Calculated properties

Formula & Symmetry & System & Theory & Remark & Result & experimental value \\
\hline
Ba$_2$GaGeP & P2$_1$/m & - & AMSET without the carriers' screening of phonons (r2SCAN's bands fitted to HSE06's, with spin-orbit coupling) & - & polar optical phonon (POP) fraction of intrinsic electron scattering at 600 K 92 %; ratio of the maximum n-type power factor along the best axis to the worst-axis power factor at the same carrier concentration (AMSET, 600 K) 4.5; AMSET power factor at 600 K and optimal electron doping along the most favourable axis 32.5 μW/(cm K²); electrical conductivity at an electron concentration of 10¹⁹ cm⁻³ and 600 K (AMSET) 39 S/cm; μ$_n$ from AMSET at 600 K and 10¹⁹ electrons/cm³ 24 cm2/V·s & - \\
Fe7Co2 & P-3m1 & (01-11) surface & DFT (r2SCAN) & - & surface energy per unit area 2.8 J m⁻² & - \\
LaCrSbO6 & Cc & - & Boltzmann equation in the hybrid HSE06 & - & relative coherence contribution to the lattice thermal conductivity at 300 K (BTE, HSE06) 8.84 %; mean phonon Γ/ω (HSE06, 300 K) 2.0 % & - \\
AgCd$_2$InS$_4$ & Cm & - & DFT (r2SCAN) & - & volume 25 A^3/atom & - \\
Hg3SbI2Cl & Pm & - & r2SCAN+rVV10, without spin-orbit coupling, averaged at 300 K & - & ⟨m$_h$*⟩ 0.20 m_e & - \\
BaMg$_4$Sn$_2$ & P4$_2$/mnm & - & DFT (r2SCAN) & - & volume 28 A^3/atom & - \\
Ge$_2$Mn$_2$Th & I4/mmm & - & DFT (r2SCAN) & - & second-highest principal plasma energy divided by the highest 0.67; solar absorptivity of a planar surface 49 %; visible light transmission (VLT) at 200 nm film thickness 0.00 %; −ε$_1$/ε$_2$ at 555 nm 0.00; reflectivity R(λ = 555 nm) 51 %; polarised reflectance contrast ΔR at 555 nm 8 points & - \\
rock-salt AsLa & - & - & r2SCAN+rVV10 & - & D$_{calc}$ 6.03 g/cm3; energy relative to competing phases -270 meV atom⁻¹; cohesive energy per atom 5.48 eV atom⁻¹; D(E$_F$) 0.02 per eV per atom & cohesive energy 1039 kJ/mol, or 5.384 eV per atom (heats of formation) \\
YBC & C2/m & - & DFT (r2SCAN) & - & volume 14 A^3/atom & - \\
AlGa$_3$N$_4$ & Pm & - & DFT (r2SCAN) & - & calculated E$_P$ at the smallest direct gap 3.74 eV & - \\
BiTeO4 & Cc & - & r2SCAN+rVV10 & without LO-TO splitting & highest Γ-point phonon frequency 752 cm-1 & - \\
MoSe$_2$ & R3m & - & HSE06+D3 & - & calculated smallest valence-to-conduction band separation at the same k-point 2.11 eV; calculated E$_g$^SOC 1.11 eV; D$_{calc}$ 7.47 g/cm3; energy relative to competing phases -239 meV atom⁻¹ & MoSe2 (2H, P63/mmc): density 6.9 g/cm³; MoSe2 (3-layer polytype, R3m): optical gap 1.51 eV (nanostructure, 2 layers, photoluminescence); MoSe2 (P63/mmc): smallest direct gap 1.42 eV (bulk) \\
Y4CI5 & C2/m & - & r2SCAN, for the best-conducting or the mean polarisation & - & lowest plasmon energy ħω_p (highest-conductivity or averaged polarization) 0.87 eV & - \\
Ag$_2$AlGaS$_2$Se$_2$ & C2 & - & Boltzmann equation in r2SCAN & - & proportion of κ$_L$ due to wave-like phonon tunnelling at 300 K (Boltzmann equation, r2SCAN) 20.78 %; κ$_{ph}$ anisotropy ratio (max/min, 300 K, r2SCAN-BTE) 1.43; lattice contribution to the thermal conductivity along the least conducting axis at 300 K, calculated by solving the BTE with the r²SCAN functional 0.52 W/(m K); r2SCAN BTE mode-averaged phonon linewidth normalized by frequency at 300 K 5.19 %; direction-averaged lattice contribution to the thermal conductivity at 300 K from Boltzmann transport theory at the r2SCAN level 0.61 W/(m K) & - \\
Ge$_3$Rh$_2$Sc$_3$ & Cmcm & - & DFT (r2SCAN) & - & D$_{calc}$ 6.61 g/cm3; energy relative to competing phases 30 meV atom⁻¹; cohesive energy per atom 5.31 eV atom⁻¹; D(E$_F$) 0.46 per eV per atom & - \\
I$_3$Ir$_2$La$_4$ & P$\bar{3}$m1 & - & vdW-DF3-opt2 & - & total magnetic moment per atom 0.0 μB per atom & - \\